[GGA-PBE] HfZrTiSiO8 (I-4m2), +1% biaxial strain in the (110) plane: lattice constant a = 6.738 Å, lattice constant c = 6.276 Å, density = 5.521 g/cm³, mean distance to the nearest neighbour = 1.798 Å, shortest distance from Si to its first shell of neighbours = 1.654 Å, longest distance from Si to its first shell of neighbours = 1.654 Å
[PBE0@PBE] LaNaCs2F6 (Fm-3m): theoretical smallest direct gap = 9.566 eV
[rSCAN] β′-RuNb: volume = 16 Å³ per atom [expt.: volume 15.21 Å³/atom (diffraction)]
[GGA-PBEsol] SnZrPb2O6 (P4mm), under biaxial strain of -0.75% in the (100) plane: lattice constant c = 8.232 Å, density = 8.578 g/cm³, mean distance to the nearest neighbour = 2.136 Å, shortest distance from Zr to its first shell of neighbours = 1.999 Å, longest distance from Zr to its first shell of neighbours = 2.166 Å, strain normal to the (100) plane = 0.514 %
[PBE+U] NiCd7O8 (Cm): net moment = 0.1 μB per atom
[GGA-PBEsol] MnKH3 (Pm-3m): shear modulus (Hill average) = 35.24 GPa, Young's modulus (Hill average) = 84.38 GPa, highest zone-centre vibration of the computed cell = 1200 cm⁻¹, largest spin moment on one atom = 4.004 μB, Poisson's ratio (Hill average) = 0.197, longitudinal speed of sound in a polycrystal = 5.823 km/s
[GGA-PBEsol] WTiSi4 (Cmmm): energy of formation = -0.5 eV per atom
[GGA-PBE] Ga2SeS, sheet (remark: doubtful): electron affinity = 4.1 eV